Within r2SCAN meta-GGA, NaAl3O6H2 (R-3m) is found to have a magnetization M of 0.00 μ_B/atom.

Within r²SCAN+rVV10, Cu3TaTe3Se (R3m) is found to have a density of 6.95 g/cm3, a decomposition energy ΔEd (compound minus competing phases) of 2 meV/atom and an E_coh per atom of 4.20 eV/atom.

Within r2SCAN meta-GGA, TaNbMo2C2N2 (Pmm2) is found to have a calculated E_gap of 0.00 eV.

Within r2SCAN meta-GGA, KLuMo2O8 (Pbcn) is found to have a magnetization M of 0.00 μ_B/atom.

Within HSE06 hybrid DFT, SnO2 (Pbcn) is found to have a volume of 11.9 Å³/atom. In the lab, SnO2 (P42/mnm) shows a volume of 11.91 Å³/atom (diffraction).

Within r²SCAN+rVV10, Si3(BO3)4 (F-43c) is found to have a magnetization M of 0.00 μ_B/atom.

ThCuSiTe (P4/nmm) was studied in r2SCAN meta-GGA, where its E_form equals -0.44 eV/atom.

La2O2Te (P-3m1) was studied in HSE06 hybrid DFT, where its volume equals 22.4 Å³/atom. Experimentally, La2O2Te (I4/mmm) has a volume of 22.13 Å³/atom (diffraction).

Within r²SCAN+rVV10, from the optical spectrum, YHf3S6 (C2/m) is found to have a ħω_p (Drude) of 4.36 eV.

Within r2SCAN meta-GGA, Th2ScH6 (Immm) is found to have a magnetization M of 0.00 μ_B/atom.

Within r²SCAN+rVV10, an In3S4(111) slab (Fd-3m) is found to have an IP of 5.53 eV.

Mg2Ti3O8 (P4332) was studied in PBE0, where its E_form equals -3.11 eV/atom.

FeSb2O(O3)F11 (P1) was studied in r²SCAN+U+rVV10, where its calculated E_gap equals 1.01 eV.

SF4 (Fdd2) was studied in HSE06+D3, where its magnetization M equals 0.00 μ_B/atom.

Cu4Ga3 (R3m) was studied in r2SCAN meta-GGA, where its bulk modulus B0 equals 118 GPa.

CsSrSbO3 (P213) was studied in r2SCAN meta-GGA, where its E_form equals -2.06 eV/atom.

ordered Cd0.5Zn0.5P2 (Pc) was studied in HSEsol, where its E_form equals -0.23 eV/atom.

Within G0W0 with spin-orbit coupling, Sr2BiScO6 (P21/c) is found to have a calculated E_gap of 4.32 eV.

In4Al15BAs20 (P1) was studied in r²SCAN+rVV10, where its magnetization M equals 0.00 μ_B/atom.

Within r2SCAN meta-GGA, an AgCuF5(20-1) slab (C2/c) is found to have a surface energy γ of 0.58 J/m^2.

Rb2LiYCl6 (Fm-3m) was studied in HSE06 hybrid DFT, where its calculated E_gap equals 6.35 eV.

Within r2SCAN meta-GGA, TbScSe2 (P-3m1) is found to have a volume of 22.5 Å³/atom.

Within r2SCAN meta-GGA, the (101) surface of Tc5BeSi2 (I4/mcm) is found to have a surface energy γ of 2.44 J/m^2.

Within r²SCAN+rVV10, BaAu2Bi2 (I4/mmm) is found to have a density of 11.06 g/cm3, a decomposition energy ΔEd (compound minus competing phases) of 34 meV/atom, an E_coh per atom of 3.53 eV/atom and a DOS(EF) of 0.49 per eV per atom.

AlO(OH) (R3m) was studied in r2SCAN meta-GGA, where its volume equals 7.9 Å³/atom. When AlO(OH) (Pnma) is measured, the volume is 7.37 Å³/atom (diffraction).

CdAs2 (Pna21) was studied in r2SCAN meta-GGA, where its volume equals 27.5 Å³/atom.

NaGeB6 (Imma) was studied in MPB, on r²SCAN with the gap of HSE06, where its shortest anomalous-dispersion wavelength λ_min of a waveguide equals 593 nm.

Within G₀W₀@r²SCAN (with r²SCAN's spin-orbit coupling added), MoSiN4 (R3m) is found to have a calculated direct bandgap Eg,dir (G0W0 with SOC) of 2.46 eV and a calculated direct QP gap minus fundamental QP gap (G_0W_0, SOC included) of 0.07 eV.

W6O15N (P2/m) was studied in r²SCAN, from the optical spectrum, where its ħω_p (Drude) equals 3.50 eV.

a CuAlS2(010) slab (Pna21) was studied in r2SCAN meta-GGA, where its surface energy γ equals 0.60 J/m^2.

Bi3FeO6 (Cmc21) was studied in r²SCAN+U, where its maximum on-site magnetic moment equals 3.71 Bohr magnetons, its saturation magnetization equals 0.00 T and its ferromagnetic stabilization energy relative to the lowest competing magnetic order equals -3 meV per magnetic atom.

Within r²SCAN's bands fitted to HSE06's (with spin-orbit coupling), Na2AgBi (Cmcm) (temperature: 600, bands: hse06, carriers: electrons, doping: 19) is found to have a band-gap energy of the bands employed, from HSE06 with spin-orbit coupling (SOC) of 0.61 eV.